DFT (PBE) predicts that the HfO2 (1 0 0) surface in Pca2_1 (10.5 Å film) has an EA of 2.81 eV. Experimentally, HfO2 (phase not stated) has an electron affinity of 2.7 eV.
AM05 predicts that the NiCoHfSi2 (1 0 0) surface in I-4m2 (5.5 Å film) (remark: doubtful: the cell's symmetry or starting geometry may have kept it from a lower structure) has a work function of 4.35 eV.
r2SCAN meta-GGA predicts that a Pb-for-In substitution (5-fold site) in In2O3 in R3m (1 in 14) has a substitutional energy of 2.59 eV.
HSE03 predicts that a neutral Cd-on-Zn antisite defect (site 2 of 2) in ordered Cd0.5Zn0.5O in P3m1 (32-atom cell) has a theoretical maximum bandgap in the neighbourhood of the Fermi energy of 1.005 eV and a theoretical energy gap between occupied and unoccupied states of 1.005 eV.
r2SCAN meta-GGA predicts that the HgCdSSe (11-20) surface in R3m (4.2 Å film) has a γ_surf of 0.24 J/m2.
DFT (PBE) predicts that TaNb4C2N3 in Pm has a mean bond length at the N site for 6-fold coordination of 2.245 angstrom and a mean bond length at the C site for 6-fold coordination of 2.244 angstrom.
HSE06@PBE predicts that monoclinic WZnO4 has a theoretical VBM–CBM gap of 4.67 eV.
PW91 gives monoclinic VAg3O4 a directionally averaged hole effective mass (harmonic mean) of 1.297 m0.
DFT (PBEsol) gives the TiO2 (10-11) surface in P6_222 (7.8 Å film) a γ_surf of 0.27 J/m2. Experimentally, TiO2 (rutile, P42/mnm) has a mean surface energy of 2.2 J/m² (surface enthalpy).
DFT (PBEsol) predicts that As substituting for Se in Tl3VSe4 in I-43m (12.5% As) has a cell parameter a of 7.609 angstrom, a mean shortest interatomic distance from the doping site of 2.370 angstrom and a change in cell volume per atom of -2.867 %.
DFT (PBE) predicts that In substituting for Al in Co3RhAl4 in Im-3m (1 in 16) has a cell parameter a of 5.831 angstrom, a mean distance between the dopant and its 8 nearest neighbours of 2.590 angstrom and a change in cell volume per atom of 2.020 %.
DFT (PBE) gives a Si-for-Ga substitution in A15 GaNb3 (1 in 8) a substitutional energy of -0.71 eV.
RPBE+D3 gives the EuGe2-type BaSi2 (11-20) surface (4.0 Å film) a work function of 3.20 eV.
r2SCAN+D3(BJ) predicts that the ordered In0.5Ga0.5P (1 0 0) surface in Pmn2_1 (10.0 Å film) has a VBM depth below vacuum of 5.50 eV.
DFT (PBE) predicts that GeSi2O6 in C2/c has a formation energy from the elements of -2.33 eV per atom.
DFT (PBE) predicts that Al12W in Im-3 has a cell parameter a of 7.585 angstrom, a calculated density of 3.863 g/cm³, a mean nearest-neighbor separation of 2.736 angstrom and a shortest nearest-neighbor distance of 2.736 angstrom. Experimentally, it has a = 7.58 Å (powder diffraction) and a density of 3.88 g/cm³ (cubic).